PET-OMat-S (machine-learned potential) run on CeNi2B2C (I4/mmm) finished: heat of formation = -0.50 eV atom⁻¹
DFT (PBEsol) run on GaAlNAs (P3m1), -0.8% biaxial strain in the (0001) plane (remark: doubtful) finished: Fermi velocity averaged over the Fermi surface = 4.461 10⁵ m/s
DFT (PBE) run on CoNi2Cu3 (Pmmm) finished: largest Cu–ligand distance in the first coordination shell = 2.606 Å
DFT (PBE) run on Ti3W3SiGe2 (P-62m) finished: cell volume per atom = 15.6 Å³/atom
DFT (PBE) run on zirconium disulphide (ZrS2), two-dimensional (2D) nanosheet finished: EA = 5.50 eV
DFT (PBE) run on Mo1 Ta1 Te4, two-dimensional (2D) nanosheet finished: WF = 4.81 eV
DFT (PBE) run on β-trisilicon tetranitride finished: D_calc = 3.129 g/cm^3, ⟨dNN⟩ = 1.745 Å, a = 7.664 Å, length of lattice vector c = 2.927 Å, mean Si-site bond distance (CN = 4) = 1.747 Å; vs experiment: density = 3.2 g/cm³ (ceramic, hot-pressed, >95% Si3N4), a = 7.586, c = 2.902 Å (β)
DFT (r2SCAN) run on Cu4 Nb1 Ti1 (Amm2), (001) plane strained biaxially by +1% finished: cell volume per atom = 13.6 Å³/atom
PBE+D3(BJ) run on 1T-PtSe2 (P-3m1), at 2 GPa finished: calculated electronic band gap = 0.00 eV; vs experiment: PtSe2 (1T, P-3m1): band gap = 0.62 eV (film, bilayer, scanning tunneling spectroscopy)
PET-MAD-S 1.6 (machine-learned potential) run on Ge1 Sn1 (Imm2), (100) plane strained biaxially by -1.2% finished: ΔE vs. the undeformed cell = 2.633 meV/atom, average of the two in-plane principal stresses (tension taken as positive) = -1.196 GPa
DFT (PBEsol) run on CaF2 (Fm-3m), at 2.5 GPa finished: cell volume per atom = 13.0 Å³/atom; vs experiment: CaF2 (Fm-3m) at ambient pressure: volume = 13.59 Å³/atom (298 K, diffraction)
vdW-DF-cx run on Cr1 Mo1 O6 (Amm2) finished: calculated smallest direct gap = 1.989 eV
DFT (r2SCAN) run on HfZrH4 (P4/mmm) (remark: doubtful: the cells may differ in a second way, such as a distortion that only some of them made, so their differences needn't come from the stated change) finished: cell volume per atom = 8.9 Å³/atom
PET-MAD-S 1.6 (machine-learned potential) run on ScInN2 (P4/mmm), -1.5% uniaxial strain along [100] (remark: without LO-TO splitting) finished: ω_max(Γ) = 509 1/cm
DFT (r2SCAN) run on Ga1 In2 N4 Y1 (Pm) finished: a = 5.521 Å, lattice parameter b = 3.519 Å, length of lattice vector c = 6.198 Å, D_calc = 6.128 g/cm^3, ⟨dNN⟩ = 2.073 Å, angle between the a and c axes of the conventional cell = 90.42 degrees
bond-order (force field) run on Cd1 Te4 Zn3 (Amm2), uniaxial strain ∥ [001]: +0.8% finished: ΔE vs. the undeformed cell = 0.213 meV/atom, uniaxial normal stress (compression negative) = 0.296 GPa
MACE-MPA-0 (machine-learned potential) run on WMoO6 (P4/mmm), P4/mmm order with 33% unlike pairs finished: cell volume per atom = 14.3 Å³/atom
HSE06@PBE run on S2 Sb2 Sn1 Te2, two-dimensional (2D) nanosheet, +1% in-plane biaxial strain (remark: doubtful: the k-points may have missed a band edge, or a crossing of bands) finished: calculated electronic band gap = 0.54 eV
PET-MAD-S 1.6 (machine-learned potential) run on In2Ga3AlSb6 (P3m1) finished: second-order elastic constant C44 = 21.86 GPa, ν_VRH = 0.272, Vickers hardness predicted by an empirical model = 3.709 GPa, polycrystalline longitudinal sound velocity = 3.837 km s⁻¹, shear sound speed (polycrystalline) = 2.146 km s⁻¹, Debye temperature from elastic constants = 226.3 K
DFT (PBE) run on Ag3 Cl4 F2 Sc1 (I4/mmm), fixed Na3ScF2Cl4 cell finished: calculated smallest direct gap = 2.746 eV
DFT (PBEsol) run on C1 Fe4 Ge1 Ti2 (R-3m) finished: cell volume per atom = 10.6 Å³/atom
DFT (PBEsol) run on CdI2-type hafnium(IV) sulfide, +2.25% shear deformation between [1-100] and [0001] finished: calculated electronic band gap = 0.74 eV; vs experiment: unstrained HfS2 (1T layered, P-3m1): band gap = 2.0 eV
DFT (PBE) run on LiNbO2 (P63/mmc), +1% biaxial strain in the (0001) plane, other dimensions held finished: calculated smallest direct gap = 1.573 eV
MACE-MPA-0 (machine-learned potential) run on Nb1 O6 Sr2 Ti1 (P4/mmm) finished: shear modulus (VRH average) = 90.18 GPa, VRH Young's modulus = 230.5 GPa, second-order elastic constant C11 = 331.1 GPa, second-order elastic constant C12 = 92.76 GPa, second-order elastic constant C13 = 97.53 GPa, second-order elastic constant C33 = 318.7 GPa